Simulation summary

Within RPBE+D3, Cs2NaI3 (P-3m1, #164) (remark: doubtful) is found to have a hole mass (harmonic mean over directions) of 1.895 m_e.

Within r²SCAN, ordered ScSe0.75S0.25 (Pm-3m, #221) is found to have a volume of 19.7 Å³ per atom.

Within GFN1-xTB (tight binding), WMoS2Se2 (P-6m2, #187) is found to have a lowest optical phonon at the zone centre (negative if imaginary) of 20.22 cm⁻¹.

Within optB88-vdW, zinc-blende Si0.5Ge0.5 is found to have a shear modulus (Hill average) of 55.92 GPa and a Young's modulus (Hill average) of 132.9 GPa.

Within GGA-PBEsol, delafossite PdCoO2 (-4.5% axial strain along [1-100] at fixed cross-section) is found to have a mean distance to the nearest neighbour of 1.879 Å, a shortest distance from O to its first shell of neighbours of 1.850 Å and a longest distance from O to its first shell of neighbours of 1.966 Å.

BiMn2ScO6 (R3, #146) was studied in GGA-PBE, where its lattice constant a equals 5.396 Å, its lattice constant c equals 14.18 Å, its density equals 6.406 g/cm³, its mean distance to the nearest neighbour equals 2.048 Å, its shortest distance from Bi to its first shell of neighbours equals 2.368 Å and its longest distance from Bi to its first shell of neighbours equals 2.417 Å.

Within rVV10, C15 TaV2 (Fd-3m, #227) (at the lattice parameters of HfV2) is found to have a density of states within about 0.2 eV of the Fermi level of 1.459 states/eV per atom.

Within GGA-PBE, Ag2CO3 (C2/m, #12) (under 5 GPa pressure) (remark: doubtful: the gap is so narrow that the bands may be inverted) is found to have a mean electron mass of 0.52 electron masses.

Pt2PdNiGe4 (Pm, #6) was studied in SCAN, where its density of states within about 0.2 eV of the Fermi level equals 0.295 states/eV per atom.

Ca4SnAs (I4mm, #107) was studied in MACE-MPA-0 (machine-learned potential), where its bulk modulus equals 36 GPa.

RbYOSe (Pmm2, #25) (at the lattice parameters of RbYOS) was studied in GGA-PBEsol (remark: without LO-TO splitting), where its top optical phonon equals 432 cm⁻¹.

Experiment gives BaZrO3 (Pm-3m) a smallest direct gap of 5.3 eV (cubic perovskite, Gamma-Gamma). Within HSE, cubic BaZrO3 (Pm-3m) is found to have a theoretical smallest direct gap of 4.895 eV.

As measured, NiSi (Pnma) has a volume of 12.09 Å³/atom (diffraction). NiSi (Pmmn, #59) was studied in GGA-PBE, where its volume equals 11.7 Å³ per atom.

Within GGA-PBE, Cr5Te8 (P-3m1, #164) (under 2 GPa pressure) is found to have a lattice constant a of 7.839 Å, a lattice constant c of 5.872 Å, a density of 6.806 g/cm³, a mean distance to the nearest neighbour of 2.703 Å, a shortest distance from Cr to its first shell of neighbours of 2.700 Å and a longest distance from Cr to its first shell of neighbours of 2.936 Å.

GaAlSe3 (C2/m, #12) (biaxially strained by +2% in the (001) plane, cell otherwise fixed) was studied in GGA-PBE, where its energy relative to the unstrained cell equals 7.067 meV/atom and its mean in-plane stress, positive in tension equals 2.578 GPa.

ordered SnS0.5Se0.5 (Pmm2, #25) (-1.5% axial strain along [010] at fixed cross-section) was studied in GGA-PBEsol, where its mean distance to the nearest neighbour equals 2.844 Å, its shortest distance from S to its first shell of neighbours equals 2.802 Å and its longest distance from S to its first shell of neighbours equals 3.078 Å.

Experimentally, unstrained MgSe (zincblende, F-43m) has a band gap of 4.0 eV. Within PBE0@PBE, MgSe (P63mc, #186) (at the lattice parameters of MgS) is found to have a theoretical smallest direct gap of 4.886 eV.

GaBPSb (P3m1, #156) (+1.6% equibiaxial strain in (10-10)) was studied in PET-MAD-S 1.6 (machine-learned potential), where its volume equals 19.7 Å³ per atom.

Within PET-MAD-S 1.6 (machine-learned potential), ordered Hf1.5Zr0.5N (Amm2, #38) (under uniaxial strain of -2.4% in the [001] direction) is found to have an energy relative to the unstrained cell of 8.697 meV/atom and a uniaxial stress, positive in tension of -7.834 GPa.

Al2Ga2P3As (Pm, #6) was studied in PBE+D3 (remark: doubtful), where its mean electron mass equals 0.30 electron masses.

Within PBE+D3, AuIn (Fm-3m) is found to have a density of states within about 0.2 eV of the Fermi level of 0.354 states/eV per atom and an energy relative to the P4/mmm structure of -67.58 meV/atom.

ordered Cs0.5Li0.5Se (P63/mmc, #194) was studied in PBE+D4 (remark: doubtful: it includes the strain energy of another functional's geometry), where its energy of formation equals -0.58 eV per atom.

Within GGA-PBEsol, GeHf2N4 (Pm, #6) (remark: doubtful) is found to have a hole mass (harmonic mean over directions) of 2.054 m_e.

Within PET-OMat-S (machine-learned potential), CdZnW2O8 (P2, #3) (+1.5% equibiaxial strain in (010)) is found to have a volume of 12.6 Å³ per atom.